Simulation summary

We ran vdW-DF2 on LiV3O8 (P21/m) and found that its ΔHf is -2.61 eV/atom.
When chromium difluoride (P2_1/c) is calculated with HSE06+D3 (remark: D3 may have made this false), the ΔHf is -2.82 eV/atom. When it is measured, the formation enthalpy is -181 kcal/mol (single crystal, 298 K).
When Sn2P2S6 (Pc) is calculated with r2SCAN+rVV10, corrected for spin-orbit coupling, the ΔHf is -0.42 eV/atom.
When TiCoSn (F-43m) is calculated with HSE06, corrected for spin-orbit coupling, the ΔHf is -0.24 eV/atom.
We ran RPBE on pyrite-type NiSe2 (Pa-3) and found that its ΔHf is -0.12 eV/atom. As measured, NiSe2 (Pa-3) has a formation enthalpy of -108.9 kJ/mol (298 K, quoted from Gmelin's Handbook of Inorganic Chemistry).
We ran r2SCANh on NiB (Cmcm) and found that its ΔHf is -0.25 eV/atom. Experimentally, it has a formation enthalpy of -46.4 kJ/mol (orthorhombic, 298 K).
We ran HSEsol on A15 vanadium-gallium and found that its ΔHf is -0.41 eV/atom.
We ran PBE+D3 on kesterite CZGS (I-4) and found that its ΔHf is -0.47 eV/atom.
When ScSI (Pmmn) is calculated with DFT-PBE, the ΔHf is -1.66 eV/atom.
We ran PBE+D3 on La10OSe14 (I41/acd) and found that its ΔHf is -2.19 eV/atom.
When α-boron suboxide is calculated with optB86b-vdW, the ΔHf is -0.74 eV/atom.
We ran r2SCAN, corrected for spin-orbit coupling on CsCl-type CsI (Pm-3m) and found that its ΔHf is -1.77 eV/atom. Measurements on it find a formation enthalpy of -337 kJ/mol (298 K).